DFT-r2SCAN predicts that Co2GeSi (space group P21) has an atomic volume of 11.3 Å^3/atom. DFT-PBEsol predicts that cubic Mn3NRh (space group Pm-3m) (remark: doubtful) has an atomic volume of 10.2 Å^3/atom. DFT-PBEsol gives Au3AgCuIn (space group P-6m2) (at 2.5 GPa) an atomic volume of 16.5 Å^3/atom. DFT-r2SCAN gives B2 RuTa an atomic volume of 15.8 Å^3/atom. Experiment gives it a volume of 16.19 Å³/atom (diffraction). DFT-r2SCAN predicts that rhombohedral AlGaO3 (space group R3m) has an atomic volume of 10.8 Å^3/atom. DFT-PBE gives tetragonal O8Sn2TiZr (space group I-4) an atomic volume of 11.4 Å^3/atom. RPBE gives monoclinic LiNa2S6Sc3 (space group P2/m) (pressurized to 10 GPa) an atomic volume of 17.1 Å^3/atom. DFT-r2SCAN gives trigonal C3NbTaW (space group P3m1) an atomic volume of 10.9 Å^3/atom. AM05 gives hexagonal RuSi (space group P63/mmc) an atomic volume of 13.9 Å^3/atom. PET-MAD-S 1.6 (machine-learned potential) gives tetragonal FN2RbW (space group P4/mmm) an atomic volume of 13.6 Å^3/atom. DFT-PBE gives fcc Pd an atomic volume of 15.3 Å^3/atom. Experimentally, it has a volume of 14.75 Å³/atom (diffraction). DFT-PBEsol predicts that monoclinic Si2TaTi (space group P21/m) has an atomic volume of 14.8 Å^3/atom. rev-vdW-DF2 predicts that monoclinic MoNbSe4 (space group Cm) (ε_[100] = -0.75%, uniaxial) has an atomic volume of 20.7 Å^3/atom. PET-MAD-S 1.6 (machine-learned potential) predicts that rhombohedral Au4P10Pb (space group R3m) has an atomic volume of 20.6 Å^3/atom. SevenNet-l3i5 (machine-learned potential) gives trigonal Al2InSb3 (space group P3m1) (ε_[0001] = +1%, uniaxial) an atomic volume of 32.4 Å^3/atom. DFT-PBE gives marcasite-type As2Ru (pressurized to 16 GPa) an atomic volume of 15.7 Å^3/atom. In experiments on As2Ru (Pnnm) at ambient pressure, the volume is 16.61 Å³/atom (diffraction). PET-OMAD-S (machine-learned potential) gives PbGe (space group F-43m) an atomic volume of 31.6 Å^3/atom. DFT-r2SCAN gives CuAu-ordered GaP0.5As0.5 an atomic volume of 21.5 Å^3/atom. PET-OMat-S (machine-learned potential) gives tetragonal CeCsO2 (space group P4/mmm) (ε_[001] = +2%, uniaxial) an atomic volume of 24.0 Å^3/atom. MACE-MPA-0 (machine-learned potential) predicts that orthorhombic ordered In0.5Ga0.5N (space group Pmn21) (ε_[010] = +2%, uniaxial) has an atomic volume of 13.9 Å^3/atom. GFN1-xTB (tight binding) gives zinc-blende GaN (space group F-43m) (+2% biaxial strain parallel to (001)) an atomic volume of 13.2 Å^3/atom. Experiment gives unstrained GaN (P63mc) a volume of 11.52 Å³/atom (diffraction). DFT-PBEsol predicts that Cu2CdSiSe4 (space group I-4) has an atomic volume of 22.1 Å^3/atom. PET-OMat-S (machine-learned potential) predicts that rhombohedral ordered AlP0.2As0.8 (space group R3m) (-0.5% biaxial strain parallel to (0001)) has an atomic volume of 22.8 Å^3/atom. MACE-MPA-0 (machine-learned potential) gives BaLaCo2O6 (space group P4/mmm) (+1% biaxial strain in the (001) plane) an atomic volume of 12.3 Å^3/atom. DFT-PBE gives monoclinic ordered Ta0.5Nb0.5C (space group Cm) an atomic volume of 11.2 Å^3/atom. SevenNet-0 (machine-learned potential) gives In8P3As2Sb3 (space group Pm) (-1.5% biaxial strain in the (100) plane) an atomic volume of 30.4 Å^3/atom. DFT-r2SCAN predicts that hexagonal ordered K0.5Li0.5Te (space group P63/mmc) (pressurized to 6 GPa) has an atomic volume of 28.5 Å^3/atom. DFT-PBEsol predicts that MoNb7N8 (space group Pmmm) has an atomic volume of 10.4 Å^3/atom. DFT-PBEsol gives tetragonal Ag2FeGeTe4 (space group I-42m) (remark: not the ground state) an atomic volume of 23.7 Å^3/atom. DFT-PBE gives orthorhombic BaO6PbSrTi (space group Pmm2) an atomic volume of 14.7 Å^3/atom. DFT-PBE gives MgZn5O6 (space group Cm) (+0.8% biaxial strain in the (001) plane) an atomic volume of 12.5 Å^3/atom. DFT-r2SCAN gives δ-YH2 (space group Fm-3m) an atomic volume of 11.7 Å^3/atom. When YH2 (Fm-3m) is measured, the volume is 11.71 Å³/atom (diffraction).